When Mn6ZnGeC2 (P4/mmm) is calculated with DFT (PBE) (remark: doubtful: it includes the strain energy of another functional's geometry), the energy of formation is 0.0 eV per atom.
When delta-GaSe (P6₃mc, No. 186) is calculated with PBE+D3(BJ), the shear modulus (Hill average) is 19.64 GPa, the Young's modulus (Hill average) is 48.92 GPa, the elastic constant C11 is 93.05 GPa, the elastic constant C12 is 24.51 GPa and the elastic constant C13 is 10.98 GPa.
We ran DFT (PBE) on β-GaN (+2.4% biaxial strain in (110), no Poisson relaxation) and found that its energy relative to the unstrained cell is 17.12 meV/atom and its mean in-plane stress, positive in tension is 9.077 GPa.
When Ruddlesden-Popper Ba₂PbO₄ (under 20 GPa pressure) is calculated with PET-OMat-S (machine-learned potential), the volume is 16 Å³ per atom. Experiment gives Ba2PbO4 (I4/mmm) at ambient pressure a volume of 17.44 Å³/atom (diffraction).
When PbHgS₂ (P3m1, No. 156) is calculated with r2SCAN+D3(BJ) (remark: doubtful), the volume is 29 Å³ per atom.
We ran HSE06@PBE on BaPbHf₂O₆ (Pmm2, No. 25) and found that its calculated band gap is 5.0 eV.
When Hf₂Cr₃N₅ (I4/mmm, No. 139) is calculated with PET-OMat-S (machine-learned potential) (remark: not the ground state), the bulk modulus is 200 GPa.
We ran revPBE on a freestanding sheet of HAlO₂ (uniaxially strained in-plane by +2.4%, normal to a shortest lattice vector) and found that its electron affinity is 1.1 eV.